When Na_{Li}^{0} in monoclinic Al2 Li1 Na1 O4 (C2/m) (supercell size: 32 atoms, reference: pure elements) is calculated with SevenNet-l3i5 (machine-learned potential), the E_form is 0.8 eV.

When the monoclinic Ge3 S1 Se1 Te1(010) surface (Cm) (7.9 Å slab) is calculated with DFT (PBEsol), the ionisation energy is 4.9 eV.

When the (11-20) surface of CuPt-ordered Ga2AsSb (R3m) (4.2 Å film) is calculated with WC, the ionisation energy is 5.0 eV.

When the trigonal Al1 As1 Ga1 Sb1(11-20) surface (P3m1) (6.3 Å slab) is calculated with DFT-LDA (remark: doubtful: it includes the strain energy of another functional's geometry), the surface energy per unit area is 0.6 J/m2.

When the (10-10) surface of 1T-LiTiS2 (P-3m1) (11.7 Å film) is calculated with DFT (PBEsol), the mean distance to the closest neighbouring atom is 2.398 Å, the film thickness measured between the outermost atomic centers is 10.74 Å and the min. internuclear distance is 2.267 Å.

We ran SevenNet-0+D3(BJ) (machine-learned potential) on the (001) face of bridgmanite (magnesium metasilicate) (7.1 Å slab) and found that its surface energy per unit area is 1.8 J/m2.

We ran DFT-LDA on the trigonal As1 Ga1 In2 Sb2(11-20) surface (P3m1) (9.0 Å slab) (remark: doubtful: it includes the strain energy of another functional's geometry) and found that its surface energy per unit area is 0.6 J/m2.

When Al_{In} in ZB indium monoarsenide (1-in-16 replacement) is calculated with PBEsol0, the calculated widest band gap in the vicinity of the Fermi level is 1.033 eV and the calculated HOMO-LUMO gap is 1.033 eV. When undoped InAs (zinc blende, F-43m) is measured, the band gap is 0.42 eV.

We ran DFT-LDA on tetragonal nonacobalt octasulfide (I4/mmm) and found that its DOS within ~0.4 eV of EF is 0.426 states/eV per atom.

When the (0001) surface of Ti (P6/mmm) (6.5 Å film) is calculated with PET-OMat-S (machine-learned potential), the surface energy per unit area is 1.8 J/m2. Experiment gives Ti (phase not stated) a mean surface energy of 1.7 J/m² (high temperature, printed temperature unit doubtful).

We ran DFT (PBEsol) on B_{i}^{0} in monoclinic B2 C14 Cs1 Rb1 (Cm) (36-site supercell) and found that its largest host-atom relaxation distance is 0.704 Å.

We ran DFT (PBEsol) on a (110) film of NbO (about 8 Å thick, with Ru for the outermost Nb) and found that its DOS within ~0.2 eV of EF is 0.666 states/eV per atom.

When Bi substituting for Mo (site 1 of 4) in Mo4S5Se3 (P3m1) (1 in 12) is calculated with DFT-LDA (remark: doubtful), the net μ_spin per cell is 0.468 Bohr magnetons and the maximum site-projected spin moment is 0.148 Bohr magnetons.

We ran DFT-LDA on a neutral Ni vacancy in CoNiSi4 (R-3m) (24-atom cell) and found that its DOS within ~0.4 eV of EF is 0.257 states/eV per atom.

We ran DFT (PBEsol) on an ultrathin sheet of Bi2 Sb2 Se5 Te1 and found that its ionisation energy is 5.6 eV.

When the rhombohedral Cu3 Pd2(10-11) surface (R-3m) (9.3 Å slab) is calculated with DFT (PBE), the mean distance to the closest neighbouring atom is 2.529 Å, the film thickness measured between the outermost atomic centers is 8.114 Å and the min. internuclear distance is 2.469 Å.